Relaxed structures from a DFT study of Gd on C's site in Si2CN4 (Aea2)

They can include metastable forms and reference structures, such as a clean host or a free molecule. Learned potentials proposed many of the starting structures, and made any amorphous part.

A periodic cell (C11GdN48Si24, charge +1), relaxed in r2SCAN with forces of up to 0.28 eV/Å left:
84
Lattice="10.9346 0 0 5.4673 -6.963 -7.2743 5.4673 6.963 -7.2743" pbc="T T T"
C 16.482 -0.029 -14.297
N 13.83 -1.249 -11.924
C 13.666 -0.058 -11.859
N 19.062 1.276 -11.893
N 13.507 1.131 -11.73
N 19.297 -1.109 -11.626
C 19.155 0.084 -11.647
Si 7.693 -4.161 -9.694
Si 13.166 -4.077 -9.692
Si 15.943 -2.808 -9.672
Si 11.543 2.834 -9.663
Si 8.782 4.16 -9.661
Si 14.252 4.176 -9.746
Si 10.413 -2.787 -9.646
Si 16.922 2.901 -9.649
N 16.358 -1.162 -9.434
C 11.01 0.015 -9.373
C 16.41 0.052 -9.449
N 11.22 1.202 -9.354
N 16.466 1.265 -9.429
N 10.797 -1.173 -9.33
N 17.092 -3.893 -8.945
N 11.642 -3.79 -8.934
N 8.886 -3.169 -8.933
N 14.383 -3.104 -8.943
N 7.551 3.162 -8.948
N 13.059 3.262 -8.921
N 10.302 3.784 -8.93
N 15.773 4.016 -8.939
Si 5.966 -4.509 -7.286
Si 11.503 -4.141 -7.26
Si 14.291 -2.744 -7.257
Si 7.641 2.821 -7.259
Si 10.436 4.094 -7.255
Si 15.998 4.667 -7.278
N 16.056 6.385 -7.279
Si 8.67 -2.883 -7.248
Si 13.288 2.952 -7.241
Gd 14.17 -6.47 -6.964
N 11.479 -5.854 -6.999
N 13.999 -1.091 -6.963
C 8.057 -0.053 -6.993
C 13.876 0.12 -6.986
N 7.803 1.134 -7
N 13.764 1.328 -6.956
N 10.685 5.783 -6.988
N 5.358 -6.112 -6.93
N 8.294 -1.244 -6.935
N 7.51 -3.982 -6.542
N 13.042 -3.751 -6.516
N 15.744 -3.353 -6.517
N 10.234 -3.259 -6.527
N 11.729 3.233 -6.512
N 6.19 3.467 -6.524
N 8.957 3.663 -6.505
N 14.396 4.142 -6.526
Si 5.019 -2.82 -4.875
Si 10.408 -2.822 -4.869
Si 5.999 2.906 -4.894
Si 7.686 -4.23 -4.843
Si 13.169 -4.011 -4.796
N 5.408 -1.164 -4.752
C 5.493 0.046 -4.773
N 5.578 1.256 -4.756
Si 11.525 2.829 -4.846
Si 8.775 4.096 -4.848
Si 14.245 4.221 -4.795
N 10.741 -1.18 -4.694
C 10.963 0.006 -4.685
N 11.177 1.192 -4.63
N 6.202 -3.783 -4.067
N 11.653 -3.727 -4.073
N 8.919 -3.231 -4.118
N 3.484 -3.097 -4.08
N 7.535 3.144 -4.094
N 13.035 3.211 -4.099
N 10.293 3.781 -4.082
N 4.82 3.862 -4.064
N 8.236 -1.136 -2.447
C 8.192 0.055 -2.353
C 2.79 -0.006 -2.156
N 2.668 1.191 -2.195
N 2.931 -1.2 -2.053
N 8.159 1.244 -2.02

A periodic cell (C11GdN48Si24, charge +1), relaxed in r2SCAN with forces of up to 0.27 eV/Å left:
84
Lattice="10.9346 0 0 5.4673 -6.963 -7.2743 5.4673 6.963 -7.2743" pbc="T T T"
C 16.427 -0.024 -14.286
Gd 10.737 0.259 -12.16
N 14.032 -1.241 -11.869
C 13.642 -0.116 -11.908
N 13.105 0.993 -11.872
N 19.025 1.275 -11.861
N 19.414 -1.094 -11.776
C 19.055 0.067 -11.844
Si 7.665 -4.19 -9.716
Si 13.125 -4.155 -9.711
Si 10.369 -2.861 -9.661
Si 15.903 -2.874 -9.688
Si 11.492 2.823 -9.685
Si 16.897 2.855 -9.669
Si 8.751 4.139 -9.694
Si 14.203 4.149 -9.721
N 16.338 -1.223 -9.493
C 16.39 -0.007 -9.493
N 11.043 1.167 -9.531
N 16.442 1.208 -9.468
C 10.93 -0.029 -9.363
N 10.795 -1.226 -9.346
N 17.058 -3.955 -8.964
N 11.595 -3.829 -8.957
N 8.837 -3.174 -8.953
N 14.346 -3.17 -8.974
N 7.525 3.145 -8.975
N 13.022 3.135 -8.96
N 10.274 3.769 -8.954
N 15.751 3.967 -8.954
Si 5.907 -4.558 -7.318
Si 11.431 -4.155 -7.269
Si 8.613 -2.876 -7.267
Si 14.228 -2.834 -7.29
Si 7.63 2.827 -7.283
Si 13.26 2.864 -7.267
Si 10.451 4.108 -7.273
Si 15.96 4.592 -7.289
N 5.262 -6.175 -6.981
N 8.196 -1.245 -6.983
N 14.035 -1.161 -7.004
C 8.01 -0.046 -7.013
C 13.862 0.039 -7.022
N 7.808 1.15 -6.996
N 13.704 1.241 -6.991
N 10.79 5.744 -6.996
N 11.138 -5.793 -6.947
N 5.595 6.23 -6.847
N 7.465 -3.996 -6.57
N 10.168 -3.211 -6.551
N 14.397 3.992 -6.556
N 12.932 -3.706 -6.527
N 15.697 -3.409 -6.543
N 11.696 3.145 -6.549
N 6.173 3.433 -6.54
N 8.944 3.682 -6.533
Si 7.628 -4.252 -4.885
Si 13.103 -4.032 -4.855
Si 4.952 -2.828 -4.922
Si 10.338 -2.845 -4.877
Si 11.526 2.756 -4.878
Si 5.984 2.883 -4.914
Si 8.798 4.036 -4.863
Si 14.206 4.19 -4.865
N 5.391 -1.189 -4.761
C 5.47 0.025 -4.772
N 5.552 1.235 -4.746
N 10.572 -1.199 -4.601
C 10.922 -0.045 -4.639
N 11.271 1.109 -4.63
N 6.101 -3.885 -4.129
N 11.594 -3.749 -4.092
N 8.863 -3.339 -4.104
N 3.435 -3.13 -4.115
N 7.496 3.198 -4.114
N 13.01 3.216 -4.114
N 10.286 3.673 -4.094
N 4.805 3.891 -4.105
N 8.215 -1.218 -2.296
C 8.142 -0.014 -2.27
C 2.785 -0.024 -2.191
N 2.687 1.176 -2.235
N 8.04 1.185 -2.202
N 2.909 -1.219 -2.094

A periodic cell (C11GdN48Si24, charge +1), relaxed in r2SCAN with forces of up to 0.38 eV/Å left:
84
Lattice="10.9346 0 0 5.4673 -6.963 -7.2743 5.4673 6.963 -7.2743" pbc="T T T"
C 16.408 -0.008 -14.294
Gd 10.834 0.153 -12.16
N 14.013 -1.242 -11.871
C 13.677 -0.098 -11.9
C 19.073 0.079 -11.859
N 13.165 1.02 -11.857
N 18.868 1.259 -11.868
N 19.538 -1.053 -11.791
Si 7.665 -4.17 -9.724
Si 13.127 -4.145 -9.715
Si 10.379 -2.856 -9.674
Si 15.907 -2.862 -9.688
Si 11.488 2.829 -9.684
Si 16.884 2.876 -9.677
Si 8.743 4.141 -9.708
Si 14.195 4.164 -9.724
N 16.342 -1.208 -9.499
C 16.389 0.008 -9.507
N 11.031 1.181 -9.496
N 16.436 1.225 -9.489
N 10.83 -1.221 -9.393
C 10.937 -0.02 -9.365
N 17.058 -3.951 -8.965
N 11.598 -3.82 -8.96
N 8.844 -3.158 -8.963
N 14.345 -3.155 -8.982
N 13.019 3.142 -8.964
N 7.516 3.158 -8.981
N 10.269 3.784 -8.962
N 15.74 3.98 -8.956
Si 5.906 -4.554 -7.319
Si 11.418 -4.141 -7.275
Si 8.611 -2.863 -7.277
Si 14.231 -2.832 -7.295
Si 7.627 2.838 -7.292
Si 13.257 2.868 -7.272
Si 10.45 4.124 -7.28
Si 15.958 4.589 -7.298
N 5.262 -6.176 -6.962
N 11.081 -5.772 -6.963
N 8.186 -1.235 -6.997
N 14.026 -1.16 -7.003
C 8.012 -0.034 -7.027
C 13.854 0.041 -7.022
N 7.82 1.163 -7.009
N 13.698 1.243 -6.992
N 10.802 5.756 -6.998
N 5.628 6.223 -6.883
N 7.467 -3.988 -6.578
N 10.169 -3.176 -6.557
N 11.695 3.161 -6.554
N 14.392 4.005 -6.57
N 12.925 -3.7 -6.538
N 15.695 -3.412 -6.55
N 6.169 3.433 -6.547
N 8.941 3.698 -6.541
Si 7.634 -4.23 -4.889
Si 13.073 -4.026 -4.863
Si 4.948 -2.846 -4.928
Si 10.326 -2.806 -4.882
Si 11.533 2.784 -4.88
Si 5.984 2.87 -4.924
Si 8.799 4.037 -4.867
Si 14.225 4.214 -4.875
N 5.375 -1.203 -4.755
C 5.472 0.009 -4.774
N 5.569 1.218 -4.754
N 10.552 -1.158 -4.612
C 10.922 -0.01 -4.64
N 11.291 1.137 -4.619
N 6.103 -3.893 -4.13
N 11.579 -3.702 -4.093
N 8.851 -3.294 -4.113
N 3.432 -3.166 -4.123
N 7.499 3.189 -4.123
N 13.014 3.26 -4.118
N 10.288 3.692 -4.095
N 4.813 3.879 -4.113
N 8.21 -1.206 -2.265
C 8.143 -0.001 -2.257
N 2.908 -1.203 -2.166
C 2.788 -0.006 -2.231
N 2.693 1.195 -2.247
N 8.049 1.198 -2.205

A periodic cell (C11GdN48Si24, charge +3), relaxed in r2SCAN:
84
Lattice="10.9346 0 0 5.4673 -6.963 -7.2743 5.4673 6.963 -7.2743" pbc="T T T"
C 16.323 0.088 -14.307
N 10.99 -0.074 -14.227
N 13.541 1.196 -11.951
N 13.654 -1.203 -11.876
C 19.111 0.056 -11.884
N 18.962 1.25 -11.913
N 19.251 -1.139 -11.792
C 13.624 0.01 -11.753
Si 7.641 -4.108 -9.729
Si 13.112 -4.135 -9.661
Si 10.374 -2.786 -9.693
Si 15.806 -2.763 -9.718
Si 11.428 2.825 -9.653
Si 16.877 2.821 -9.702
Si 8.675 4.085 -9.688
Si 14.161 4.199 -9.667
C 16.385 0.007 -9.458
N 16.444 1.208 -9.457
N 10.685 -1.168 -9.357
N 16.322 -1.2 -9.402
C 10.869 0.024 -9.389
N 11.06 1.214 -9.36
N 17.037 -3.786 -8.958
N 14.304 -3.082 -8.951
N 11.588 -3.761 -8.942
N 8.861 -3.212 -8.935
N 7.464 3.134 -8.928
N 12.942 3.218 -8.935
N 10.199 3.832 -8.936
N 15.685 3.812 -8.938
Si 11.474 -4.068 -7.266
Si 6.039 -3.724 -7.301
Si 8.748 -2.796 -7.276
Si 14.145 -2.701 -7.278
Si 7.602 2.766 -7.252
Si 13.082 2.904 -7.253
Si 15.837 4.084 -7.259
Si 10.327 4.218 -7.27
N 5.752 5.681 -7.087
N 11.222 -5.742 -6.975
N 8.234 -1.219 -6.996
N 13.94 -1.065 -6.989
C 8.183 -0.01 -6.996
C 13.66 0.11 -6.981
N 10.342 5.931 -7.028
Gd 7.847 6.441 -7.007
N 8.124 1.195 -6.934
N 13.392 1.283 -6.909
N 7.509 -3.83 -6.517
N 12.953 -3.663 -6.511
N 10.216 -3.177 -6.5
N 15.66 -3.162 -6.485
N 6.079 3.074 -6.497
N 11.566 3.327 -6.508
N 8.741 3.921 -6.543
N 14.308 3.887 -6.515
Si 13.097 -4.099 -4.853
Si 11.422 2.867 -4.856
Si 7.637 -4.094 -4.793
Si 4.905 -2.807 -4.781
Si 10.376 -2.771 -4.827
Si 5.92 2.78 -4.803
Si 8.652 4.093 -4.806
Si 14.166 4.222 -4.83
N 5.365 -1.215 -4.552
N 10.727 -1.14 -4.605
C 10.88 0.055 -4.64
N 11.038 1.251 -4.612
C 5.431 -0.01 -4.537
N 5.492 1.19 -4.45
N 6.109 -3.825 -4.077
N 11.588 -3.747 -4.088
N 3.377 -3.139 -4.082
N 8.851 -3.14 -4.076
N 7.46 3.13 -4.079
N 12.94 3.22 -4.103
N 4.75 3.835 -4.096
N 10.187 3.83 -4.109
C 2.645 -0.022 -2.326
N 2.488 1.166 -2.211
N 2.75 -1.219 -2.085
N 8.345 -1.149 -2.099
C 8.215 0.049 -2.112
N 8.086 1.246 -2.057

A periodic cell (C23GdN96Si48, charge +3), relaxed in r2SCAN:
168
Lattice="0 -13.9259 0 0 0 -14.5487 10.9346 -6.963 -7.2743" pbc="T T T"
N 10.217 -17.13 -21.05
Si 7.653 -18.065 -19.409
Si 8.739 -9.753 -19.388
Si 10.387 -16.769 -19.342
C 8.223 -6.944 -19.16
N 8.052 -5.752 -19.17
N 10.852 -15.175 -19.141
N 8.402 -8.134 -19.084
N 7.527 -10.738 -18.659
N 10.262 -10.14 -18.662
N 8.871 -17.102 -18.644
Si 8.722 -16.731 -16.966
Si 7.699 -11.095 -16.986
Si 4.962 -9.77 -16.997
Si 10.421 -9.786 -16.979
Si 5.997 -4.146 -16.985
N 8.348 -15.11 -16.699
C 8.21 -13.912 -16.736
N 8.061 -12.717 -16.707
N 10.832 -8.172 -16.723
N 5.256 -8.145 -16.671
C 5.433 -6.952 -16.722
N 5.593 -5.758 -16.7
N 7.498 -17.7 -16.229
N 10.247 -17.096 -16.236
N 6.178 -10.727 -16.234
N 3.445 -10.19 -16.227
N 8.903 -10.117 -16.233
N 4.767 -3.16 -16.229
Si 7.655 -18.041 -14.554
Si 4.909 -16.715 -14.564
Si 10.404 -16.725 -14.558
Si 6.079 -11.056 -14.562
Si 0.614 -10.671 -14.595
Si 3.347 -9.778 -14.569
Si 8.765 -9.729 -14.56
Si 2.18 -4.202 -14.554
N 0.336 -1.312 -14.388
N 10.777 -15.108 -14.285
N 4.935 -14.998 -14.326
Gd 2.439 -14.49 -14.319
C 5.438 -13.873 -14.345
C 10.92 -13.911 -14.301
N 5.784 -12.734 -14.304
N 2.867 -8.188 -14.289
N 8.374 -8.111 -14.3
C 2.786 -6.982 -14.302
C 8.169 -6.924 -14.305
N 2.698 -5.779 -14.255
N 7.952 -5.738 -14.246
N 0.126 -0.104 -14.229
N 6.138 -17.606 -13.797
N 8.88 -17.082 -13.816
N 2.084 -10.777 -13.81
N 7.555 -10.7 -13.795
N 4.808 -10.179 -13.792
N 10.272 -10.094 -13.809
N 0.663 -3.899 -13.793
N 3.323 -3.068 -13.829
Si 8.722 -16.717 -12.146
Si 2.205 -11.071 -12.091
Si 7.704 -11.076 -12.12
Si 4.966 -9.77 -12.115
Si 10.423 -9.757 -12.131
Si 0.505 -4.205 -12.099
Si 6.002 -4.12 -12.129
Si 3.246 -2.898 -12.085
N 2.623 -12.756 -12.011
N 2.777 -15.149 -11.912
N 8.358 -15.097 -11.858
C 8.218 -13.898 -11.893
N 8.068 -12.703 -11.868
N 5.283 -8.132 -11.91
C 0.015 -7.01 -11.854
C 5.449 -6.937 -11.935
N 5.599 -5.741 -11.919
C 2.727 -13.938 -11.793
N 10.825 -8.146 -11.824
N 0.13 -5.815 -11.793
N 7.509 -17.689 -11.385
N 10.244 -17.088 -11.401
N 0.682 -10.805 -11.378
N 6.179 -10.728 -11.375
N 3.438 -10.152 -11.374
N 8.91 -10.102 -11.372
N 2.038 -3.847 -11.371
N 4.769 -3.159 -11.384
Si 7.666 -18.06 -9.71
Si 4.933 -16.73 -9.692
Si 10.363 -16.708 -9.749
Si 0.528 -11.122 -9.674
Si 6.021 -11.094 -9.698
Si 3.275 -9.783 -9.684
Si 8.743 -9.748 -9.7
Si 2.203 -4.173 -9.673
N 5.293 -15.103 -9.467
C 0.023 -13.939 -9.455
C 5.48 -13.912 -9.476
N 10.85 -15.14 -9.391
N 0.171 -12.743 -9.417
N 5.652 -12.72 -9.444
N 2.885 -8.169 -9.441
N 8.418 -8.124 -9.397
C 2.745 -6.974 -9.444
C 8.243 -6.933 -9.442
N 2.607 -5.778 -9.394
N 8.082 -5.738 -9.427
N 6.152 -17.703 -8.962
N 8.88 -17.065 -8.961
N 2.056 -10.766 -8.96
N 7.531 -10.721 -8.952
N 4.793 -10.134 -8.956
N 10.266 -10.14 -8.954
N 0.683 -3.81 -8.957
N 3.41 -3.16 -8.966
Si 8.685 -16.703 -7.292
Si 2.209 -11.111 -7.276
Si 7.675 -11.073 -7.278
Si 10.407 -9.868 -7.278
Si 4.945 -9.767 -7.28
Si 0.525 -4.144 -7.275
Si 5.988 -4.139 -7.284
Si 3.256 -2.808 -7.283
N 2.875 -15.119 -7.002
N 8.447 -15.073 -6.99
C 2.726 -13.923 -7.026
C 8.264 -13.878 -7.024
N 2.577 -12.728 -6.986
N 8.103 -12.686 -6.996
N 5.317 -8.147 -7.006
C 5.478 -6.953 -7.035
N 0.124 -5.752 -6.977
N 5.642 -5.759 -7.001
N 7.501 -17.674 -6.532
N 0.685 -10.744 -6.542
N 6.161 -10.742 -6.532
N 3.426 -10.131 -6.539
N 8.889 -10.074 -6.53
N 2.052 -3.798 -6.544
N 4.777 -3.16 -6.54
Si 4.936 -16.731 -4.868
Si 0.525 -11.104 -4.876
Si 6.013 -11.105 -4.859
Si 3.28 -9.768 -4.87
Si 2.197 -4.166 -4.879
N 5.273 -15.109 -4.553
C 0.02 -13.913 -4.592
C 5.462 -13.918 -4.605
N 5.633 -12.725 -4.576
N 2.885 -8.164 -4.561
C 2.733 -6.969 -4.605
N 2.578 -5.775 -4.572
N 0.169 -12.716 -4.548
N 6.144 -17.705 -4.107
N 2.053 -10.751 -4.12
N 4.789 -10.136 -4.111
N 0.692 -3.791 -4.114
N 3.414 -3.186 -4.124
Si 2.22 -11.083 -2.471
Si 0.522 -4.16 -2.453
Si 3.262 -2.899 -2.465
C 2.702 -13.954 -2.343
N 2.533 -12.771 -2.176
C 0.022 -6.973 -2.177
N 0.147 -5.779 -2.156
N 2.82 -15.155 -2.139
N 0.685 -10.743 -1.699
N 2.041 -3.817 -1.675

A periodic cell (C11GdN48Si24, atomic moments summing to 0.7 μB), relaxed in r2SCAN with forces of up to 0.27 eV/Å left:
84
Lattice="10.9346 0 0 5.4673 -6.963 -7.2743 5.4673 6.963 -7.2743" pbc="T T T"
C 16.441 -0.054 -14.293
C 13.634 0.005 -11.891
N 13.494 1.201 -11.87
N 13.795 -1.189 -11.837
N 19.235 -1.218 -11.755
C 19.108 -0.017 -11.815
N 18.947 1.177 -11.791
Si 7.602 -4.159 -9.652
Si 13.129 -4.137 -9.68
Si 10.386 -2.867 -9.668
Si 15.836 -2.778 -9.675
Si 11.45 2.768 -9.688
Si 16.941 2.817 -9.693
Si 8.753 4.133 -9.666
Si 14.17 4.058 -9.698
N 11.14 1.126 -9.452
N 16.114 -1.151 -9.392
C 10.927 -0.06 -9.434
C 16.412 0.014 -9.438
N 16.713 1.176 -9.421
N 10.716 -1.245 -9.348
N 15.655 3.676 -8.951
N 11.612 -3.844 -8.928
N 17.043 -3.734 -8.918
N 8.885 -3.293 -8.92
N 14.336 -3.187 -8.916
N 7.489 3.249 -8.918
N 12.948 3.155 -8.911
N 10.233 3.705 -8.906
N 16.499 5.669 -7.55
Si 8.72 -2.838 -7.261
Si 15.902 4.146 -7.28
Si 11.475 -4.186 -7.242
Si 5.881 -4.057 -7.158
Si 14.162 -2.761 -7.241
Si 7.645 2.826 -7.248
Si 13.152 2.82 -7.227
Si 10.403 4.092 -7.239
N 8.412 -1.186 -7.099
N 13.544 -1.188 -7.091
C 8.232 0.006 -7.101
C 13.591 0.016 -7.05
N 8.069 1.2 -7.052
N 11.111 -5.818 -6.981
N 10.844 5.71 -7.012
N 5.259 -5.533 -6.884
N 13.616 1.221 -6.949
N 12.992 -3.808 -6.501
N 7.469 -3.712 -6.501
N 10.238 -3.22 -6.514
N 15.708 -2.85 -6.498
N 6.122 3.098 -6.49
N 11.607 3.104 -6.481
N 8.879 3.778 -6.497
N 14.355 3.824 -6.503
Si 7.616 -4.149 -4.862
Si 13.147 -4.164 -4.827
Si 10.379 -2.86 -4.846
Si 4.92 -2.75 -4.797
Si 5.99 2.809 -4.818
Si 11.449 2.808 -4.798
Si 14.19 4.144 -4.821
Si 8.716 4.161 -4.831
N 10.735 -1.196 -4.628
C 10.875 -0.003 -4.583
C 5.47 0.013 -4.432
N 5.633 1.205 -4.446
N 10.991 1.196 -4.388
N 5.314 -1.176 -4.318
N 6.128 -3.773 -4.073
N 11.62 -3.777 -4.091
N 3.404 -3.167 -4.069
N 8.861 -3.199 -4.1
N 12.986 3.121 -4.07
N 7.51 3.179 -4.073
N 4.775 3.789 -4.076
N 10.238 3.812 -4.08
N 8.343 -1.225 -2.2
N 3.107 -1.139 -2.151
C 8.115 -0.044 -2.247
N 8.135 1.175 -2.173
C 2.68 -0.023 -2.133
N 2.166 1.091 -2.063
Gd 10.655 0.497 -1.408

A periodic cell (C11GdN48Si24, atomic moments summing to 0.7 μB), relaxed in r2SCAN with forces of up to 0.38 eV/Å left:
84
Lattice="10.9346 0 0 5.4673 -6.963 -7.2743 5.4673 6.963 -7.2743" pbc="T T T"
C 16.263 0.089 -14.311
C 19.157 0.021 -11.951
N 19.379 -1.162 -11.948
N 13.706 -1.131 -11.865
N 18.915 1.203 -11.888
N 13.655 1.286 -11.763
C 13.702 0.084 -11.747
Si 13.12 -4.152 -9.676
Si 7.633 -4.078 -9.746
Si 10.381 -2.837 -9.727
Si 15.852 -2.813 -9.671
Si 11.398 2.82 -9.688
Si 16.892 2.817 -9.709
Si 8.669 4.142 -9.71
Si 14.163 4.149 -9.646
N 10.748 -1.196 -9.521
C 10.855 0.006 -9.502
C 16.412 -0.013 -9.46
N 16.617 1.171 -9.503
N 16.21 -1.197 -9.368
N 10.961 1.207 -9.427
N 17.079 -3.782 -8.958
N 11.602 -3.771 -8.939
N 8.875 -3.191 -8.945
N 14.327 -3.161 -8.946
N 7.465 3.187 -8.935
N 12.915 3.159 -8.948
N 15.652 3.696 -8.93
N 10.188 3.839 -8.947
Si 6.01 -4.235 -7.258
Si 11.453 -4.071 -7.259
Si 8.72 -2.781 -7.276
Si 14.209 -2.808 -7.267
Si 7.636 2.756 -7.267
Si 13.026 2.804 -7.27
Si 10.289 4.217 -7.273
Si 15.867 3.986 -7.226
N 8.35 -1.152 -7.083
C 8.341 0.048 -7.1
N 8.367 1.255 -7.064
N 6.043 -5.842 -6.979
N 11.111 -5.719 -6.972
N 13.906 -1.163 -7.003
C 13.561 -0.008 -7.025
N 13.2 1.145 -6.99
N 10.378 5.91 -7.039
Gd 7.323 6.469 -6.997
N 5.606 5.388 -6.712
N 7.512 -3.683 -6.489
N 12.957 -3.73 -6.518
N 15.696 -3.234 -6.533
N 10.234 -3.115 -6.511
N 6.084 2.81 -6.533
N 11.531 3.305 -6.524
N 14.302 3.669 -6.537
N 8.745 3.891 -6.517
Si 13.098 -4.133 -4.855
Si 4.909 -2.863 -4.872
Si 11.408 2.916 -4.85
Si 14.206 4.154 -4.901
Si 7.656 -4.057 -4.831
Si 10.376 -2.741 -4.827
Si 5.971 2.707 -4.818
Si 8.658 4.169 -4.808
N 5.28 -1.238 -4.631
N 10.782 -1.113 -4.596
C 10.904 0.088 -4.623
N 11.035 1.287 -4.594
C 5.489 -0.06 -4.512
N 5.7 1.113 -4.315
N 6.124 -3.798 -4.084
N 11.589 -3.738 -4.1
N 3.386 -3.172 -4.097
N 8.852 -3.07 -4.073
N 7.474 3.18 -4.079
N 12.92 3.291 -4.121
N 4.736 3.693 -4.104
N 10.187 3.869 -4.093
C 2.716 0.026 -2.378
N 2.649 1.219 -2.447
N 2.741 -1.176 -2.113
C 8.194 -0.001 -2.103
N 8.052 1.196 -2.134
N 8.322 -1.199 -2.016

A periodic cell (C11GdN48Si24, atomic moments summing to 0.7 μB), relaxed in r2SCAN with forces of up to 0.29 eV/Å left:
84
Lattice="10.9346 0 0 5.4673 -6.963 -7.2743 5.4673 6.963 -7.2743" pbc="T T T"
C 16.36 0.032 -14.312
N 13.779 -1.125 -11.978
C 19.135 0.014 -11.888
N 18.998 1.211 -11.884
N 19.267 -1.183 -11.821
C 13.648 0.038 -11.56
N 13.449 1.193 -11.338
Si 10.417 -2.801 -9.757
Si 14.108 4.05 -9.756
Si 13.102 -4.198 -9.713
Si 7.673 -4.056 -9.703
Si 15.84 -2.872 -9.675
Si 11.378 2.813 -9.712
Si 16.857 2.785 -9.698
Si 8.656 4.147 -9.695
N 10.952 -1.201 -9.636
C 10.924 0.004 -9.549
N 16.204 -1.245 -9.412
C 16.405 -0.054 -9.444
N 16.618 1.13 -9.42
N 10.906 1.205 -9.416
N 11.587 -3.809 -8.969
N 14.321 -3.233 -8.956
N 8.889 -3.079 -8.972
N 15.608 3.706 -8.971
N 17.084 -3.831 -8.92
N 12.879 3.145 -8.943
N 7.432 3.209 -8.94
N 10.166 3.809 -8.945
N 9.005 -0.852 -7.351
Si 11.439 -4.112 -7.286
Si 14.168 -2.837 -7.289
Si 8.833 -2.538 -7.32
Si 13.061 2.81 -7.276
Si 7.587 2.865 -7.262
Si 10.337 4.164 -7.275
Si 15.798 4.192 -7.302
Si 6.173 -3.886 -7.181
N 13.807 -1.195 -7.082
C 13.606 -0.006 -7.05
C 8.519 0.225 -7.131
N 11.058 -5.743 -6.986
N 13.406 1.182 -6.959
N 5.473 5.723 -7.023
N 10.652 5.81 -7.026
N 8.087 1.318 -6.862
Gd 7.381 6.55 -6.934
N 12.946 -3.784 -6.529
N 10.237 -3.159 -6.537
N 15.656 -3.215 -6.517
N 7.473 -3.015 -6.455
N 6.059 3.123 -6.548
N 11.528 3.178 -6.518
N 14.264 3.81 -6.546
N 8.763 3.951 -6.542
N 6.777 -5.273 -6.353
Si 7.494 -4.205 -4.997
Si 13.078 -4.146 -4.853
Si 5.956 2.803 -4.868
Si 14.156 4.161 -4.873
Si 10.319 -2.869 -4.839
Si 4.846 -2.804 -4.842
Si 11.414 2.789 -4.842
Si 8.688 4.173 -4.813
N 5.124 -1.159 -4.606
C 5.408 0.009 -4.597
C 10.879 -0.037 -4.58
N 11.075 1.159 -4.553
N 10.692 -1.227 -4.54
N 5.673 1.181 -4.515
N 11.555 -3.837 -4.104
N 6.062 -3.736 -4.086
N 8.815 -3.293 -4.144
N 3.318 -3.131 -4.091
N 7.463 3.208 -4.102
N 12.925 3.202 -4.103
N 4.723 3.744 -4.129
N 10.198 3.764 -4.089
N 8.264 -1.262 -2.258
C 8.137 -0.065 -2.257
C 2.761 0.046 -2.257
N 8 1.138 -2.207
N 2.67 1.243 -2.233
N 2.791 -1.159 -2.022

A periodic cell (C11GdN48Si24, charge +2, atomic moments summing to 0.6 μB), relaxed in r2SCAN with forces of up to 0.25 eV/Å left:
84
Lattice="10.9346 0 0 5.4673 -6.963 -7.2743 5.4673 6.963 -7.2743" pbc="T T T"
C 16.455 -0.053 -14.315
N 13.843 -1.27 -11.957
C 13.68 -0.081 -11.869
N 19.109 1.255 -11.937
N 19.288 -1.133 -11.704
C 19.177 0.061 -11.677
N 13.511 1.107 -11.728
Si 7.703 -4.202 -9.705
Si 13.161 -4.077 -9.705
Si 10.406 -2.802 -9.654
Si 15.944 -2.831 -9.687
Si 11.547 2.805 -9.67
Si 16.94 2.854 -9.668
Si 8.784 4.132 -9.669
Si 14.258 4.151 -9.749
C 16.417 0.018 -9.454
N 16.384 -1.197 -9.435
C 11 -0.003 -9.373
N 16.456 1.233 -9.436
N 10.763 -1.187 -9.34
N 11.231 1.18 -9.348
N 17.087 -3.939 -8.952
N 14.389 -3.125 -8.952
N 7.563 3.114 -8.962
N 15.794 3.994 -8.953
N 11.642 -3.796 -8.942
N 8.883 -3.2 -8.94
N 13.068 3.234 -8.93
N 10.31 3.764 -8.944
Si 5.99 -4.471 -7.296
Si 11.497 -4.159 -7.275
Si 8.678 -2.908 -7.256
Si 14.291 -2.772 -7.269
Si 7.659 2.774 -7.273
Si 13.284 2.907 -7.254
Si 10.438 4.062 -7.267
Si 15.99 4.532 -7.29
N 15.984 6.384 -7.162
N 16.204 -6.186 -7.138
Gd 13.993 -6.503 -6.996
N 11.467 -5.88 -7.024
N 14.001 -1.127 -6.954
C 8.05 -0.092 -6.99
C 13.876 0.084 -6.985
N 7.797 1.095 -6.998
N 13.761 1.292 -6.96
N 10.671 5.758 -6.998
N 8.281 -1.283 -6.93
N 7.519 -4.021 -6.543
N 13.053 -3.803 -6.538
N 15.75 -3.389 -6.523
N 10.236 -3.281 -6.531
N 11.738 3.216 -6.521
N 6.2 3.426 -6.529
N 8.963 3.625 -6.516
N 14.411 4.096 -6.537
Si 5.027 -2.84 -4.877
Si 10.418 -2.842 -4.874
Si 11.527 2.801 -4.857
Si 6.002 2.873 -4.888
Si 8.783 4.072 -4.863
Si 7.698 -4.255 -4.835
Si 13.181 -4.033 -4.81
N 5.427 -1.191 -4.767
C 5.5 0.02 -4.78
N 5.576 1.23 -4.755
Si 14.247 4.182 -4.803
N 10.755 -1.207 -4.686
C 10.975 -0.021 -4.692
N 11.186 1.165 -4.644
N 6.204 -3.816 -4.077
N 11.66 -3.765 -4.088
N 8.923 -3.241 -4.121
N 3.487 -3.113 -4.093
N 7.537 3.131 -4.105
N 13.036 3.185 -4.104
N 4.821 3.843 -4.073
N 10.297 3.754 -4.092
N 8.285 -1.148 -2.378
C 8.198 0.046 -2.364
C 2.787 -0.043 -2.159
N 2.679 1.155 -2.203
N 2.903 -1.239 -2.042
N 8.131 1.234 -2.04
